Computed values

Formula; Symmetry; System; Theory; Calculated largest gap near E_F [eV]; Calculated gap between the highest occupied and lowest unoccupied levels [eV]; measured
rhombohedral ordered In₀.₁₂₅Al₀.₈₇₅P₀.₂₅As₀.₇₅; R3m; neutral point defect Vac_Al (site 7 of 7), 48-atom simulation cell; optB86b-vdW; 0.901; 0.000; -
monoclinic zirconium oxide; -; -; HSE; 5.292; 5.292; band gap = 5.5 eV